Benchmark for K2Bi(IO3)5 (Aem2)

Volume: calculated: r²SCAN 17.06 Å³/atom | expt.: 16.98 Å³/atom (298 K, diffraction)